First-principles data

Task: estimate the PBE+D3(BJ) result for CrO$_3$ (Ama2) (ε_[001] = +0.75%, uniaxial).
Answer: average volume per atom 14.6 Å³/atom
Experimentally, unstrained CrO3 (Ama2) has a volume of 14.71 Å³/atom (diffraction).

Q: What does DFT-PBE give for Li$_2$O (Fm$\bar{3}$m) (at a pressure of 1.5 GPa)?
A: The average volume per atom is 8.4 Å³/atom.
As measured, Li2O (Fm-3m) at ambient pressure has a volume of 8.19 Å³/atom (diffraction).

Task: estimate the PET-OMat-S (machine-learned potential) result for RhNiCu (I4mm) (+1% biaxial strain parallel to (001)).
Answer: average volume per atom 12.4 Å³/atom

Task: estimate the WC result for Ga$_2$AlSbAs$_2$ (P3m1).
Answer: average volume per atom 25.4 Å³/atom

Q: What does DFT-PBEsol give for Hf2Ti2NbN5 (Imm2)?
A: The average volume per atom is 10.5 Å³/atom.

Q: What does SevenNet-0 (machine-learned potential) give for HgCdSe2 (P3m1)?
A: The average volume per atom is 30.5 Å³/atom.

Task: estimate the DFT-r2SCAN result for NaCl-type LiBr.
Answer: average volume per atom 20.3 Å³/atom
In experiments on it, the volume is 20.81 Å³/atom (diffraction).

Q: What does DFT-PBE give for rhombohedral Ba$_2$BiTaO$_6$?
A: The average volume per atom is 16.2 Å³/atom.